DFT results

1. β-TeO3: DFT-HSE06 theoretical maximum gap around the Fermi energy 2.865 eV, theoretical gap between the highest occupied and lowest unoccupied levels 2.865 eV [experimental value: band gap = 3.25 eV (VF3-type rhombohedral (phase I, beta-TeO3), powder)]
2. CaCr2Se4 (space group P2/m): DFT-PBEsol theoretical maximum gap around the Fermi energy 0.316 eV, theoretical gap between the highest occupied and lowest unoccupied levels 0.316 eV
3. K2NiF4-type Ba2SnO4, arsenic substitutional on oxygen (next to 1 Sn), 1 in every 20 substituted: RS-DDH (remark: doubtful: the run may have ended in a false, metastable or unconverged electronic or spin state) theoretical maximum gap around the Fermi energy 2.079 eV, theoretical gap between the highest occupied and lowest unoccupied levels 0.000 eV
4. trigonal LiNbO3: evGW0@PBEsol theoretical maximum gap around the Fermi energy 5.674 eV, theoretical gap between the highest occupied and lowest unoccupied levels 5.674 eV [experimental value: optical gap = 3.79 eV]
5. HfZr2Pt4Sb4 (space group I-42m, tetragonal), neutral vacant zirconium site, supercell size: 33 atoms: AM05 theoretical maximum gap around the Fermi energy 0.410 eV, theoretical gap between the highest occupied and lowest unoccupied levels 0.000 eV
6. Sr4PbSe5 (space group I4/m, tetragonal), neutral antisite lead on the strontium sublattice, supercell size: 30 atoms: DFT-HSE06 theoretical maximum gap around the Fermi energy 2.702 eV, theoretical gap between the highest occupied and lowest unoccupied levels 2.702 eV
7. RaMoF6 (space group R-3m): DFT (LDA) (remark: doubtful: the cells may differ in a second way, such as a distortion that only some of them made, so their differences needn't come from the stated change) theoretical maximum gap around the Fermi energy 3.936 eV, theoretical gap between the highest occupied and lowest unoccupied levels 0.000 eV
8. CaGeO3 perovskite (space group Pnma): DD-RSH-CAM theoretical maximum gap around the Fermi energy 5.368 eV, theoretical gap between the highest occupied and lowest unoccupied levels 5.368 eV